Simulation summary

We ran SevenNet-0+D3(BJ) (machine-learned potential) on CaLa2ZrO6 [P21/c] and found that its shear modulus (Hill average) is 55.72 GPa and its Young's modulus (Hill average) is 145.9 GPa.
We ran PBE on hexagonal Ti2PBr [P-6m2] (+2% isotropic strain within the (0001) plane) and found that its lattice constant a is 3.415 Å, its lattice constant c is 6.969 Å, its density is 4.875 g/cm³, its mean distance to the nearest neighbour is 2.558 Å, its shortest distance from P to its first shell of neighbours is 2.479 Å and its longest distance from P to its first shell of neighbours is 2.479 Å.
We ran MACE-MPA-0 (machine-learned potential) on triclinic V4AgLuO12 [P-1] (+0.5% isotropic strain within the (001) plane) and found that its energy relative to the unstrained cell is 0.258 meV/atom and its mean in-plane stress, positive in tension is 0.514 GPa.
When Ni2InSn [Fm-3m] is calculated with PBE, the lowest optical phonon at the zone centre (negative if imaginary) is 86.61 cm⁻¹.
We ran PBEsol on tetragonal WCa2TeO8 [I-4] (-3% isotropic strain within the (100) plane) and found that its volume is 12.5 Å³/atom.
When monoclinic zinc tantalate [C2/m] is calculated with PBEsol, the volume is 12.2 Å³/atom. In the lab, ZnTa2O6 (Pbcn) shows a volume of 11.32 Å³/atom (diffraction).
When TaWS2Se2 [P-6m2] is calculated with rev-vdW-DF2, the volume is 20.2 Å³/atom.
When rhombohedral TaKS3 [R3m] (P = 4 GPa) is calculated with r²SCAN, the volume is 22.1 Å³/atom.
When trigonal Mn2SrAs2 [P-3m1] (-2% isotropic strain within the (0001) plane) is calculated with r²SCAN (remark: not the ground state), the density of states within about 0.2 eV of the Fermi level is 0.724 states/eV per atom, the spin polarisation near the Fermi level is -27.31 % and the largest spin moment on one atom is 3.074 μB. When unstrained Mn2SrAs2 (trigonal CaAl2Si2-type, P-3m1) is measured, the ordered moment is 3.6 μB (for Mn, neutron diffraction).
We ran PET-OMat-S (machine-learned potential) on Mn2PtNi5 [P4/mmm] and found that its shear modulus (Hill average) is 91.57 GPa, its Young's modulus (Hill average) is 232.3 GPa, its elastic constant C11 is 242.4 GPa, its elastic constant C12 is 129.2 GPa, its elastic constant C13 is 131.7 GPa and its elastic constant C33 is 234.0 GPa.
When Zr4Ir7Co [C2/m] is calculated with BLYP (remark: doubtful: it includes the strain energy of another functional's geometry), the energy of formation is -0.64 eV/atom.
When CaCo2O4 [Pnma] (-1% uniaxial strain along [100]) is calculated with HSE06, the theoretical smallest direct gap is 3.488 eV.
When cubic trinickel aluminide [Fm-3m] is calculated with PBEsol, the mean Fermi velocity is 2.958 10⁵ m/s.
When tetragonal ZrNbCN [P4/mmm] (-1% uniaxial strain parallel to [100]) is calculated with MACE-MPA-0 (machine-learned potential), the volume is 11.7 Å³/atom.
When trigonal Ti3S2Se4 [P-3m1] is calculated with PBE+D3(BJ), the density is 4.909 g/cm³, the mean distance to the nearest neighbour is 2.480 Å, the lattice constant a is 3.438 Å, the lattice constant c is 17.30 Å and the mean distance from the Ti site to its 6 nearest neighbours is 2.497 Å.
We ran PBE on tetragonal NiCoSi2 [P4/mmm] (-3.6% isotropic strain within the (100) plane) and found that its lowest optical phonon at the zone centre (negative if imaginary) is 117.4 cm⁻¹.
When α-trisilicon tetranitride (-2.4% uniaxial strain parallel to [0001]) is calculated with HSE06@PBE, the theoretical band gap is 5.78 eV. In experiments on unstrained Si3N4 (P31c), the optical gap is 5.6 eV (powder, diffuse reflectance edge).
We ran PET-MAD-S 1.6 (machine-learned potential) on monoclinic Zr5HfN6 [C2/m] and found that its volume is 12.1 Å³/atom.
We ran revPBE on Pb4S3Te [Cm] and found that its hole mass (harmonic mean over directions) is 0.542 m_e.
We ran HSE06@PBE on anti-K2NiF4-type Sr4Sb2O (+2.25% shear deformation between [100] and [001]) and found that its theoretical smallest direct gap is 1.758 eV.
When tetragonal BeTeO4 [I-4] is calculated with HSE06@PBE, the theoretical smallest direct gap is 4.937 eV.
When Hg3Se2Te [Imm2] is calculated with SevenNet-l3i5 (machine-learned potential), the volume is 32.9 Å³/atom.
We ran SevenNet-0 (machine-learned potential) on orthorhombic MoWC2 [Pmm2] (-0.8% uniaxial strain parallel to [010]) and found that its volume is 10.5 Å³/atom.
We ran PET-OMAD-S (machine-learned potential) on PtPdGe2 [Pmc21] (+2% uniaxial strain along [001]) and found that its volume is 16.0 Å³/atom.
When a sheet of ZrHfSiGeTe8 (in the HfTiSiGeTe8 lattice) is calculated with PBE, the mean distance to the nearest neighbour is 2.727 Å, the height between the outermost atoms is 7.492 Å and the mean distance from the Zr site to its 8 nearest neighbours is 2.968 Å.
We ran PBEsol on Cd2BiCl [P-6m2] and found that its energy of formation is -0.23 eV/atom.
When rhombohedral vanadium(II) oxide [R-3m] (+1% uniaxial strain parallel to [0001]) is calculated with PBE, the lattice constant a is 3.178 Å, the lattice constant c is 6.661 Å, the density is 5.724 g/cm³, the mean distance to the nearest neighbour is 2.145 Å, the shortest distance from O to its first shell of neighbours is 2.145 Å and the longest distance from O to its first shell of neighbours is 2.145 Å. When unstrained VO (rock-salt, Fm-3m) is measured, the density is 5.55 g/cm³ (298 K, highly defective lattice with vacancies, pyknometry).
We ran r²SCAN on cubic yttrium orthoscandate [Pm-3m] and found that its energy of formation is -3.37 eV/atom.
We ran PBE on rhombohedral HgCdTe2 [R3m] (+3% uniaxial strain parallel to [0001]) and found that its volume is 37.5 Å³/atom.
When trigonal InSc2Ga3N6 [P3m1] is calculated with PBE, the mean electron mass is 0.27 m_e.
When MgZnO2 [P-6m2] (+0.8% uniaxial strain along [0001]) is calculated with PBEsol+D3(BJ), the energy relative to the unstrained cell is 0.407 meV/atom and the uniaxial stress, positive in tension is 1.476 GPa.
We ran PBEsol on SiO2 [I4/mmm] (at 6 GPa) and found that its lattice constant a is 8.813 Å, its lattice constant c is 5.223 Å, its density is 1.968 g/cm³, its mean distance to the nearest neighbour is 1.590 Å and its shortest distance from Si to another atom is 1.587 Å. When SiO2 (amorphous, fused quartz fiber) at ambient pressure is measured, the density is 2.2 g/cm³.